Calculated properties

Within HSE06+D3, TbPO4 in I41/amd is found to have a bulk modulus of 160 GPa.
geikielite (magnesium titanate) in R-3 was studied in PBE+D3, under hydrostatic pressure, where its bulk modulus equals 168 GPa. Experiment gives MgTiO3 (R-3) a bulk modulus of 161 GPa (single crystal, high-pressure single-crystal X-ray diffraction).
Within B3LYP, wurtzite copper hydride is found to have a bulk modulus of 89 GPa. Measurements on it find a bulk modulus of 72.5 GPa (298 K, DAC XRD compression).
Within SCAN, cubic perovskite thallium manganese chloride in Pm-3m is found to have a bulk modulus of 41 GPa.
Zr2InC MAX phase was studied in PET-MAD, Reuss's bound at 300 K, on a structure that the potential relaxed and DFT didn't, where its bulk modulus equals 107 GPa. Measurements on it find a bulk modulus of 127 GPa (MAX phase).
B2 TiCo in Pm-3m was studied in GGA-PBEsol, where its bulk modulus equals 181 GPa. Measurements on TiCo (Pm-3m) find a bulk modulus of 154 GPa.
Within RPBE, rhombohedral Sb in R-3m is found to have a bulk modulus of 26 GPa. In the lab, Sb (R-3m) shows a bulk modulus of 38.3 GPa (measurement temperature between 1 and 300 K).
Within MS2, rock-salt YbS in Fm-3m is found to have a bulk modulus of 76 GPa. As measured, it has a bulk modulus of 72 GPa.
NASICON-type RbTi2(PO4)3 was studied in r2SCAN, Reuss's bound at 300 K, where its bulk modulus equals 123 GPa. As measured, RbTi2(PO4)3 (R-3c) has a bulk modulus of 104 GPa (R-3c, single crystal, high-pressure single-crystal XRD).
kieserite-type FeSO4·H2O was studied in rVV10, Reuss's bound, as under hydrostatic pressure, where its bulk modulus equals 50 GPa. As measured, FeSO4·H2O (C2/c) has a bulk modulus of 45 GPa (high-pressure diffraction).
rhombohedral Bi2Te3 in R-3m was studied in HSEsol, Reuss's bound, as under hydrostatic pressure, where its bulk modulus equals 26 GPa. In the lab, it shows a bulk modulus of 28.1 GPa (powder, equation-of-state fit below 3.2 GPa).
L12 NbRh3 was studied in optB86b-vdW, where its bulk modulus equals 269 GPa.
Within BEEF-vdW, rock-salt lead telluride is found to have a bulk modulus of 36 GPa. In experiments on it, the bulk modulus is 41 GPa (cubic, polycrystal, 293 K).
ZnSO4·7H2O in P212121 was studied in AM05, where its bulk modulus equals 25 GPa.
Within LDA, under hydrostatic pressure, chalcopyrite ZnGeP2 in I-42d is found to have a bulk modulus of 89 GPa. In experiments on ZnGeP2 (I-42d), the bulk modulus is 79 GPa (energy-dispersive x-ray diffraction in a diamond anvil cell).
europium manganite (EuMnO3) in Pnma was studied in HSE06, Reuss's bound, as under hydrostatic pressure, where its bulk modulus equals 149 GPa. Experiment gives EuMnO3 (Pnma) a bulk modulus of 185 GPa (orthorhombic, 298 K, Birch-Murnaghan fit, K0' free, high-pressure synchrotron XRD).
Within HSE06+D3, dicalcium cuprate (Ca2CuO3) in Immm is found to have a bulk modulus of 133 GPa.
hübnerite (manganese tungstate) was studied in BLYP, where its bulk modulus equals 109 GPa. Measurements on it find a bulk modulus of 131 GPa (single crystal, high-pressure single-crystal diffraction of Macavei and Schulz).
hcp terbium in P63/mmc was studied in rev-vdW-DF2, where its bulk modulus equals 42 GPa. Experiment gives it a bulk modulus of 38.7 GPa (CRC handbook value).
Within optB88-vdW, scheelite-type hafnium germanate is found to have a bulk modulus of 224 GPa. Experimentally, HfGeO4 (I41/a) has a bulk modulus of 242 GPa.
CoBr2 in P-3m1 was studied in HSE06+D3 (remark: D3 may have made this false; near a switch in D3), where its bulk modulus equals 28 GPa. In experiments on it, the bulk modulus is 24.9 GPa.
ZrSi2 in Cmcm was studied in LAK, where its bulk modulus equals 129 GPa.
Within r2SCAN, Reuss's bound at 300 K, BeAlSiO4(OH) in P21/c is found to have a bulk modulus of 152 GPa. In the lab, BeAlSiO4(OH) (P21/c) shows a bulk modulus of 159 GPa (euclase, single crystal, isothermal, pressure derivative assumed 4, static compression).
Within HSE, pyrochlore yttrium dititanate is found to have a bulk modulus of 207 GPa. As measured, Y2Ti2O7 (Fd-3m) has a bulk modulus of 204 GPa (high-pressure X-ray diffraction).